Pb2(CO3)Cl2 (P4/mbm): calculated and measured properties

Density: calculated: DFT-r2SCAN 6.09 g/cm³; r2SCAN+rVV10 6.23 g/cm³ | measured: 6.134 g/cm³ (phosgenite, single crystal, 288 K, synthetic crystals, specific gravity); 6.13 g/cm³ (phosgenite)
Volume: calculated: DFT-r2SCAN 18.58 Å³/atom; r2SCAN+rVV10 18.16 Å³/atom | measured: 18.48 Å³/atom (diffraction)